{"formula": "marshite (CuI)", "measured": "electron mass = 0.3 m_e (quoted handbook value)", "xc": "PBE", "effective mass of electrons [mₑ]": 0.15}
{"formula": "PbZnTiO4", "sg": "I4mm", "xc": "rev-vdW-DF2", "remark": "doubtful: the gap is so narrow that the bands may be inverted", "effective mass of electrons [mₑ]": 0.68}